Simulation summary

La₃AgSiS₇ (P6₃, hexagonal) | r²SCAN | lattice constant a: 10.49 Å | lattice constant c: 5.816 Å | density: 4.660 g/cm³ | mean distance to the nearest neighbour: 2.430 Å | shortest distance from S to its first shell of neighbours: 2.101 Å | longest distance from S to its first shell of neighbours: 2.445 Å [lab value: a = 10.421, c = 5.785 Å (293 K, diffraction)]
Sr3HfZr2O9 (P4/mmm) | mBJ (remark: doubtful) | hole mass (harmonic mean over directions): 1.528 m_e
HfSnO₄ (Cmmm, orthorhombic) | PBE | static dielectric constant: 18
Ru₂CuAl (Pmn2₁, orthorhombic), (001) plane strained biaxially by +3% | PBEsol | longest distance from Cu to its first shell of neighbours: 2.749 Å | strain normal to the (001) plane: -2.491 %
CuBiBr₂I₂ (P2/m, monoclinic), under 3 GPa | r²SCAN+rVV10 (remark: doubtful) | hole mass (harmonic mean over directions): 0.857 m_e
magnesium titanate (C2/m, monoclinic), (001) plane strained biaxially by +2% | PBEsol | energy relative to the unstrained cell: 6.673 meV/atom | mean in-plane stress, positive in tension: 5.059 GPa
Ge₂N₂O (Cmc2₁, orthorhombic), (100) plane strained biaxially by -2.4% | PBEsol | volume: 13 Å³/atom [lab value: unstrained Ge2N2O (Cmc21): volume = 13.68 Å³/atom (diffraction)]
Pd₃Ru₂PtSi₃ (Amm2, orthorhombic), (001) plane strained biaxially by +1% | PBE | volume: 15 Å³/atom